rVV10 run on Cu2CrS4 in I-42m, sheet, 1 layer finished: formation energy = -0.39 eV/atom
DFT (r2SCAN) run on CoCu₆Al (11-20) surface in R-3m, 10.1 Å thick film (remark: doubtful) finished: surface energy γ = 1.67 J m⁻²
rVV10 run on CdI2-type CaI2 in P-3m1, sheet, 1 layer finished: hole effective mass m_h* harmonically averaged over directions = 0.547 m₀
DFT (LDA) run on FeCo₂PdN in P2/m, sulfur-on-nitrogen substitution (S_N), 1-in-6 replacement finished: DOS within ~0.4 eV of E_F = 1.084 states/eV per atom, spin polarization P close to the Fermi level = -47.02 %, total spin magnetic moment of the cell = 33.39 Bohr magnetons, max. atomic spin moment m_s = 2.506 Bohr magnetons
hybrid DFT (HSE06) run on Cd4Si3GeP4As4 in P1 finished: cell volume per atom = 22.9 Å³/atom
DFT (LDA) run on H₃OBr, neutral bromine vacancy defect (Vac_Br) in a sheet, 35-atom cell, chemical potentials of the pure elements (remark: doubtful: it includes the strain energy of another functional's geometry) finished: formation energy = 4.34 eV
sX-LDA run on Rb₂PdBr₄Cl₂ in I4/mmm finished: calculated electronic band gap = 1.08 eV
hybrid DFT (HSE06) run on CsTaSBr₄ (100) surface in C2, 5.6 Å thick film (remark: doubtful: it includes the strain energy of another functional's geometry) finished: surface energy γ = 0.00 J m⁻²
MACE-MPA-0 (machine-learned potential) run on TaW2Mo in Imm2 finished: bulk modulus B_0 = 329 GPa
r²SCAN+SOC run on CaAuAl (100) surface in P4/nmm, 19.3 Å thick film finished: vacuum work function = 3.58 eV
DFT (LDA) run on KO₃Br (11-20) surface in R3m, 11.9 Å thick film finished: ionization potential = 6.72 eV
hybrid DFT (HSE06) run on Ag2GaAl6 in C2/m, (100) surface, 16.9 Å film finished: calculated electronic band gap = 0.00 eV
hybrid DFT (HSE06) run on Mo₆C₂AsP in Amm2 finished: formation energy = -0.17 eV/atom
rev-vdW-DF2 run on monoclinic AgCNS finished: calculated largest E_g near the Fermi energy = 2.273 eV, calculated electronic gap between occupied and empty levels = 2.273 eV [observed: AgCNS (C2/c): band gap 3.4 eV (powder, nanostructure, diffuse reflectance)]
vdW-DF3-opt1 run on ScCu5 in P6/mmm, Pd substituting for Cu (6-fold site), 6.67% Pd finished: DOS within ~0.4 eV of E_F = 0.555 states/eV per atom
HSEsol+SOC run on BaSrIrGa in R3m finished: calculated electronic band gap = 0.00 eV
DFT (r2SCAN) run on TaRu3Co2Al4 in Amm2, (010) surface, 8.4 Å film finished: total magnetic moment per atom = 0.17 μ_B/atom
AM05 run on HfRhNiZn in I-4m2, (100) surface, 8.1 Å film finished: DOS within ~0.2 eV of E_F = 0.587 states/eV per atom
DFT (r2SCAN) run on Hf2TaRu in P4/mmm, (110) surface, 6.8 Å film finished: mean distance to the closest neighbouring atom = 2.747 angstrom, distance between the top and bottom atomic planes of the slab = 4.572 angstrom, minimum nearest-neighbour distance = 2.649 angstrom
r²SCAN+SOC run on Ti₅Rh₄Pt (110) surface in P4/mmm, 6.1 Å thick film finished: calculated electronic band gap = 0.00 eV
hybrid DFT (HSE06) run on Y₆In₃O₂ in I4/mmm finished: calculated electronic band gap = 0.00 eV
r²SCAN+SOC run on WPt₂ in Immm, indium-on-platinum substitution (In_Pt), doped with 10% indium finished: DOS within ~0.4 eV of E_F = 0.524 states/eV per atom
DFT (r2SCAN) run on Ca₂La₂Ir in P2/m, rhodium-on-iridium substitution (Rh_Ir), 1-in-6 replacement finished: DOS within ~0.4 eV of E_F = 0.894 states/eV per atom
hybrid DFT (HSE06) run on IrNi5Zn4 in P4/mmm, (101) surface, 7.8 Å film finished: vacuum work function = 4.14 eV